Calculations on SnF3Br in Pmmn with r2SCAN+D3(BJ) (remark: doubtful) yield a c-axis lattice parameter of 7.404 Å.

With r2SCAN, we obtain for InAu2Sb in P4/mmm (+0.5% uniaxial strain along [100]) a cell volume per atom of 23 Å³/atom.

With PBEsol+D3, we obtain for ordered ZnSe0.2Te0.8 in I-4 a cell volume per atom of 27 Å³/atom.

With r2SCAN, we obtain for ZrTe3Se in Ama2 a bulk modulus of 31 GPa.

With SevenNet-0 (machine-learned potential), we obtain for Al2B6N5P3 in P3m1 a bulk modulus of 222 GPa.

Calculations on copper aluminum diselenide in R3m with SevenNet-0 (machine-learned potential) yield a cell volume per atom of 22 Å³/atom. In experiments on CuAlSe2 (I-42d), the volume is 21.54 Å³/atom (diffraction).

With SevenNet-0 (machine-learned potential), we obtain for TiCoNi2 in P4/mmm a wavenumber of the lowest-lying optical phonon at the Brillouin zone centre (negative if imaginary) of 146.2 cm⁻¹.

Calculations on Li3AuI4 in Amm2 (on the lattice of Li3AgI4) with DSH yield a calculated minimum direct band gap of 4.052 eV.

Calculations on MgLaPtIn3 in Pmma with r2SCAN yield a longest Mg–neighbour distance in the first coordination sphere of 2.598 Å.

Calculations on Ni2Cu in P-3m1 with AM05 yield a magnetic moment of 0.3 μB/atom.

With MACE-MPA-0 (machine-learned potential), we obtain for PbCdSn2TeSe3 in Pmm2 a cell volume per atom of 29 Å³/atom.

With WC, we obtain for Hg6S5Te in R3 a cell volume per atom of 27 Å³/atom.

With r2SCAN, we obtain for TaNbRuCo3 in R3m (+2.4% biaxial strain in the (11-20) plane) a calculated band-gap energy of 0.0 eV.

With MS-B86bl, we obtain for Ca3Cd2Ge4 in C2/m (on the lattice of Ca3In2Ge4) an electronic density of states near the Fermi level (within about 0.2 eV) of 0.349 states/eV per atom.

With HSE06, we obtain for PbCdZn2Se4 in P3m1 a conduction-band effective mass of 0.72 m_0.

With HSE06, we obtain for UPt2Sn in P6_3/mmc (+0.8% biaxial strain in the (0001) plane) an electronic density of states near the Fermi level (within about 0.2 eV) of 0.563 states/eV per atom, a spin polarization near EF of 4.81 % and a largest local spin magnetic moment μ_spin of 1.947 Bohr magnetons.

With PBEsol, we obtain for tin carbide in P6_3mc (-1.6% uniaxial strain along [11-20]) a harmonic mean of the directional hole effective masses of 0.221 m_0, an E_strain of 3.236 meV/atom and a tension-positive uniaxial stress of -3.895 GPa.

Calculations on Y2CuAl in P4/mmm with PET-OMat-S (machine-learned potential) yield a cell volume per atom of 22 Å³/atom.

With LDA, we obtain for MgSbTe2Br in C2/m a harmonic mean of the directional hole effective masses of 0.415 m_0.

With PBEsol+SOC, we obtain for CaMn2Bi2 in P-3m1 (remark: not the ground state) an electronic density of states near the Fermi level (within about 0.2 eV) of 1.161 states/eV per atom, a largest local spin magnetic moment μ_spin of 3.867 Bohr magnetons and a maximum on-site orbital magnetic moment (absolute value) of 0.078 Bohr magnetons. Experiment gives it an ordered moment of 3.85 μB (trigonal CaAl2Si2-type, for Mn, neutron diffraction).

Calculations on Sr2AgO2Cl in R-3m with SevenNet-l3i5+D3(BJ) (machine-learned potential) yield a cell volume per atom of 22 Å³/atom.

With r2SCAN, we obtain for Ba4CuNiF12 in C2/m a magnetic moment of 0.1 μB/atom.

Calculations on C3H5N5 in P2_1/c (at 2 GPa) with r2SCAN+D3(BJ) yield a longest H–neighbour distance in the first coordination sphere of 1.088 Å and a volume change of -10.22 %.

Calculations on TaNbInB in P-3m1 with MACE-MPA-0 (machine-learned potential) yield a formation enthalpy of -0.3 eV/atom.

Calculations on Mg2SiO4 in P-3m1 (-2.4% biaxial strain in the (0001) plane) with PBEsol+D3(BJ) yield a conduction-band effective mass of 0.41 m_0.

With SCAN+rVV10, we obtain for DySH in P-6m2 a magnetic moment of 1.7 μB/atom.

Calculations on C4H4As8 in P2_1/c (at 6 GPa) with HSE12 (remark: doubtful: the k-points may have missed a band edge, or a crossing of bands) yield a calculated band-gap energy of 0.2 eV.

Calculations on La3Au2 in P4/mbm with HISS yield an electronic density of states near the Fermi level (within about 0.2 eV) of 0.873 states/eV per atom and an energy relative to the I4/mmm phase of -22.54 meV/atom.

Calculations on BaCuGe2 in R-3m with MACE-MPA-0 (machine-learned potential) yield a wavenumber of the lowest-lying optical phonon at the Brillouin zone centre (negative if imaginary) of 82.41 cm⁻¹.

Calculations on Ni2CuAl4 in R-3m with r2SCAN+rVV10 yield an electronic density of states near the Fermi level (within about 0.2 eV) of 0.452 states/eV per atom.

Calculations on carbon ditelluride in Pbcn (at 1 GPa) with HSE06+D3 yield a cell parameter a of 6.300 Å, a b of 8.129 Å, a c-axis lattice parameter of 7.583 Å, a ρ_calc of 4.570 g/cm³, an average distance from each atom to its closest neighbor of 1.895 Å and a shortest C nearest-neighbour distance of 1.895 Å.

Calculations on MgSc5Ni3Au3 in Imm2 with PET-OMat-S (machine-learned potential) yield a cell volume per atom of 18 Å³/atom.